Computed values

FeRh2Zn (P4/mmm, No. 123) was studied in PET-OMat-S (machine-learned potential) (remark: without LO-TO splitting), where its top zone-centre optical mode equals 242 cm-1. In2Al2PSb3 (P-4m2, No. 115) was studied in r2SCANh, where its computed energy gap equals 1.3 eV. K2In (P6/mmm, No. 191) was studied in DFT-HSE06, where its Debye temperature from elastic constants equals 116.1 K. Fe3In2 (R-3m, No. 166) was studied in MACE-MPA-0 (machine-learned potential), where its G_VRH equals 28.53 GPa, its Young's modulus E in the Hill approximation equals 76.88 GPa, its c11 equals 131.7 GPa, its c12 equals 74.31 GPa, its c13 equals 44.48 GPa and its c33 equals 166.8 GPa. Within r2SCAN+D3(BJ), C6H8N2O2 (P2_1/c, No. 14) (under biaxial strain of +2.4% in the (001) plane) is found to have a unit-cell edge length a of 4.053 angstrom, a b of 9.103 angstrom, a c-axis lattice parameter of 8.634 angstrom, a mass density of 1.494 g/cm3, a mean nearest-neighbour distance of 1.163 angstrom and a shortest center-to-vertex distance in the N coordination polyhedron of 1.286 angstrom. When C6H8N2O2 (P21/c) is measured, a = 3.997, b = 8.918, c = 8.925 Å (single crystal, 173 K, single-crystal X-ray diffraction, on the paper's own axes). Within N12, CoNi3Ag4 (R3m, No. 160) is found to have a total magnetic moment per atom of 0.3 μB/atom. monoclinic benzene (C6H6) (P21/c) (at 1 GPa) was studied in HSE06+D3, where its distance from H to its farthest first-shell neighbor equals 1.083 angstrom. Within DFT-r2SCAN, In3Y4Fe2 (P2/m, No. 10) is found to have a mass density of 6.313 g/cm3, a mean nearest-neighbour distance of 2.782 angstrom, a unit-cell edge length a of 7.367 angstrom, a b of 3.686 angstrom, a c-axis lattice parameter of 8.235 angstrom and a conventional unit cell angle β of 107.2 degrees. PtPd6Hg (P4/mmm, No. 123) was studied in DFT-PBEsol, where its mean atomic volume equals 15 A^3/atom. Within PBEsol+D3, zinc metasilicate (R32, No. 155) (under biaxial strain of -1% in the (0001) plane) is found to have a conduction-band effective mass of 0.32 m_e. Ba6HfTi3O14 (Amm2, No. 38) was studied in DFT-PBEsol, where its formation energy equals -3.2 eV/atom. Within r2SCAN+D3(BJ), InGaO3 (Cmc2_1, No. 36) (under biaxial strain of +2% in the (010) plane) is found to have a harmonic mean of the directional hole effective masses of 1.498 m_e, an E_strained − E_unstrained of 7.510 meV per atom and an average in-plane normal stress (+ tensile, − compressive) of 5.036 GPa. Within MS-B86bl, Au5In2Sb2 (P-3m1, No. 164) is found to have a formation energy of -0.1 eV/atom. Within PET-OMat-S (machine-learned potential), Mg3Cd3SSe5 (P3m1, No. 156) is found to have a bulk elastic modulus of 46 GPa. Sr2CaMgCu4Sb4 (C2/m, No. 12) (under biaxial strain of -1% in the (001) plane) was studied in DFT-PBEsol, where its computed energy gap equals 0.0 eV. Within PET-OMat-S (machine-learned potential), HfTaMn2 (Cmmm, No. 65) is found to have a mean atomic volume of 15 A^3/atom. zirconium germanate (P4/nbm, No. 125) (under biaxial strain of +2% in the (001) plane) was studied in DFT-r2SCAN, where its mean atomic volume equals 11 A^3/atom. In experiments on unstrained ZrGeO4 (I41/a), the volume is 10.41 Å³/atom (diffraction). Within DFT-HSE06, Pb2AlBiO6 (I4/m) is found to have a mass density of 9.765 g/cm3, a mean nearest-neighbour distance of 2.089 angstrom, a unit-cell edge length a of 5.604 angstrom, a c-axis lattice parameter of 8.083 angstrom and an average distance from the Pb site to its 8 nearest neighbors of 2.722 angstrom. Within rVV10, C5H4N2O3S2 (P-1) (at 2 GPa) (remark: doubtful: the cell isn't fully relaxed) is found to have a mean atomic volume of 10 A^3/atom. Measurements on C5H4N2O3S2 (P-1) at ambient pressure find a volume of 11.38 Å³/atom (293 K, diffraction). BeMnS2 (I-42d, No. 122) was studied in DFT-HSE06, where its computed smallest valence-to-conduction band gap at the same k-point equals 3.886 eV, its harmonic mean of the directional hole effective masses equals 0.742 m_e, its largest local spin magnetic moment μ_spin equals 4.405 Bohr magnetons and its median optical excitation energy equals 8.471 eV. Within BLYP, La2Cr2CSi2 (I4/mmm, No. 139) (under 4 GPa) is found to have a density of states within about 0.2 eV of the Fermi energy of 0.869 states/eV per atom. Within GFN1-xTB (tight binding), 2H-tungsten disulfide (+1.2% shear deformation between [11-20] and [1-100]) is found to have a harmonic mean of the directional hole effective masses of 0.640 m_e, an E_strained − E_unstrained of 0.637 meV per atom and a shear stress of 0.992 GPa. Experimentally, WS2 (single layer, P63/mmc) has a hole mass of 0.39 m_e (monolayer, film, 300 K, parabolic fit of ARPES bands). MgInMnCl6 (P312, No. 149) was studied in MACE-MPA-0 (machine-learned potential), where its G_VRH equals 14.35 GPa, its Young's modulus E in the Hill approximation equals 37.58 GPa, its c11 equals 58.43 GPa, its c12 equals 29.45 GPa, its c13 equals 21.88 GPa and its c33 equals 40.02 GPa. Within DFT-PBEsol, Cu2HgSnSTe3 (Cm) is found to have a density of states within about 0.2 eV of the Fermi energy of 0.086 states/eV per atom. lanthanum yttrium oxide (R-3, No. 148) was studied in AM05, where its mean atomic volume equals 16 A^3/atom. Within MACE-MPA-0 (machine-learned potential), Ag7AuAl2Sb (Cm, No. 8) is found to have a bulk elastic modulus of 77 GPa. C11H15CuCl2N2O2 (P1, No. 1) (under 2 GPa) was studied in DD-PBE0, where its computed smallest valence-to-conduction band gap at the same k-point equals 2.331 eV. ordered PdTe0.5Se1.5 (Pc, No. 7) (under biaxial strain of +0.75% in the (010) plane) was studied in vdW-DF2, where its density of states within about 0.4 eV of the Fermi energy equals 0.575 states/eV per atom. Pb3V2O7 (I4/mmm, No. 139) was studied in SOGGA11, where its total magnetic moment per atom equals 0.1 μB/atom. Within DFT-PBEsol, Rb2NaFeH6 (P-3m1, No. 164) is found to have a total magnetic moment per atom of 0.1 μB/atom. Within DFT (LDA), NbSi (P6_3/mmc, No. 194) (remark: doubtful: it includes the strain energy of another functional's geometry) is found to have a formation energy of -0.4 eV/atom. Mn4CoPd15 (P4/mmm, No. 123) was studied in DFT-r2SCAN, where its density of states within about 0.4 eV of the Fermi energy equals 0.780 states/eV per atom, its spin polarisation near the Fermi level equals -32.44 % and its largest local spin magnetic moment μ_spin equals 4.107 Bohr magnetons.